Computed values

compound  space group  system  method  remark  result  expt.
alpha-oxygen (O)  -  at 1.5 GPa  PBEsol+D3(BJ)  -  magnetic moment 1.00 μB/atom  -
TaNi6Sn  P4/mmm, No. 123  +2% biaxial strain in the (110) plane  DFT (PBEsol)  -  density of states within about 0.2 eV of the Fermi level 0.610 states/eV per atom; energy relative to the unstrained cell 11.71 meV/atom; mean in-plane stress, positive in tension 7.405 GPa  -
In2Ga2As3Sb  Amm2  on the lattice of In2Ga2P3Sb  r2SCAN meta-GGA  -  lowest optical phonon at the zone centre (negative if imaginary) 24.97 cm⁻¹  -
TiV2MoO6  R3, No. 146  +2.4% biaxial strain in the (11-20) plane  LDA+U  -  largest spin moment on one atom 1.981 μB  -
A15 V3Al  -  -  MACE-MPA-0 (machine-learned potential)  -  lowest optical phonon at the zone centre (negative if imaginary) 74.62 cm⁻¹  -
Ba2PCl  R-3m  -  PET-OMAD-S (machine-learned potential)  -  elastic constant C44 17.57 GPa; Poisson's ratio (Hill average) 0.272; longitudinal speed of sound in a polycrystal 3.485 km/s; transverse speed of sound in a polycrystal 1.950 km/s; elastic Debye temperature 199.2 K  -
double perovskite Cs2NaLuBr6  -  -  PET-MAD-S 1.6+D3(BJ) (machine-learned potential)  -  shear modulus (Hill average) 11.15 GPa; Young's modulus (Hill average) 27.97 GPa; elastic constant C11 38.20 GPa; elastic constant C12 9.40 GPa; elastic constant C44 9.39 GPa; Poisson's ratio (Hill average) 0.255  -
aluminum arsenide (AlAs)  -  +1.5% biaxial strain in the (001) plane  DFT (PBEsol)  without LO-TO splitting  highest zone-center phonon 348 cm-1  unstrained AlAs (zinc blende, F-43m): highest zone-centre phonon 363 cm⁻¹ (Raman)
Li2MgBr4  Cmmm, No. 65  +1.5% shear strain between [100] and [001]  PBE0  -  lowest optical phonon at the zone centre (negative if imaginary) 61.31 cm⁻¹  -
Zn2Si2P3Sb  C2, No. 5  on the lattice of Cd2Si2P3Sb  HSE06 hybrid DFT  -  calculated band gap 1.43 eV  -
rock-salt zinc oxide  -  -0.75% uniaxial strain along [001]  QSGW  -  calculated band gap 3.79 eV  unstrained ZnO (P63mc): band gap 3.37 eV (powder, 10 K, photoluminescence)
Ba3SSe2  Immm, No. 71  -  HSE06 hybrid DFT  -  calculated band gap 2.86 eV  -
MgZn3Se3Te  P3m1, No. 156  -  DFT-LDA  doubtful: it includes the strain energy of another functional's geometry  formation energy -0.70 eV/atom  -
Au2Cd3  R-3m, No. 166  -  r2SCAN meta-GGA  -  lowest optical phonon at the zone centre (negative if imaginary) 26.99 cm⁻¹  -
tristrontium dibismuthide (Sr3Bi2)  R-3, No. 148  -  mBEEF  doubtful: it includes the strain energy of another functional's geometry  formation energy -0.98 eV/atom  -
Al4PAs2Sb  I-42m, No. 121  -  DFT (PBEsol)  without LO-TO splitting  highest zone-center phonon 408 cm-1  -